DFT results

B2NAs in P-6m2, No. 187 by LDA -> cell volume per atom 14.2 Å³ per atom
hexagonal CrSi2 by r2SCAN -> cell volume per atom 11.6 Å³ per atom [expt.: volume = 12.02 Å³/atom (diffraction)]
ordered MgS0.5Se0.5 in P-4m2, No. 115, +1.6% uniaxial strain along [001] by PBEsol -> cell volume per atom 24.3 Å³ per atom
Sn6Co6Mg in P6/mmm, No. 191 by r2SCAN -> cell volume per atom 15.8 Å³ per atom
ordered TaAs1.5P0.5 in Cm, No. 8 by PET-OMat-S (machine-learned potential) -> cell volume per atom 17.9 Å³ per atom
Pb3BPO3 in P6_3/mmc, No. 194 by PBE -> cell volume per atom 19.2 Å³ per atom
Co2B in I4/mcm by PBEsol -> cell volume per atom 8.4 Å³ per atom [expt.: volume = 8.85 Å³/atom (diffraction)]
ZnNaHCl2 in Pmmm, No. 47, at 5 GPa by PBEsol -> cell volume per atom 15.3 Å³ per atom
CuAu-I ordered InGaAs2 in P-4m2 by PET-OMat-S (machine-learned potential) -> cell volume per atom 26.7 Å³ per atom
Ti7C3N4 in I4mm, No. 107 by LAK -> cell volume per atom 10.0 Å³ per atom
fcc Ru by PBE+rVV10L -> cell volume per atom 13.7 Å³ per atom [expt.: Ru (P63/mmc): volume = 13.57 Å³/atom (diffraction)]
Be2MgP2 in P-3m1, No. 164 by rSCAN -> cell volume per atom 14.2 Å³ per atom
TaP in I4_1md, No. 109 by PBE -> cell volume per atom 15.8 Å³ per atom
ZrSiP2I2 in Pm, No. 6, at 0.5 GPa by rev-vdW-DF2 -> cell volume per atom 27.6 Å³ per atom
Au3Ag4In5 in Cm by r2SCAN -> cell volume per atom 20.4 Å³ per atom
ordered Sr0.5Ca0.5WO4 in I-4, No. 82, at 15 GPa by MACE-MPA-0 (machine-learned potential) -> cell volume per atom 12.5 Å³ per atom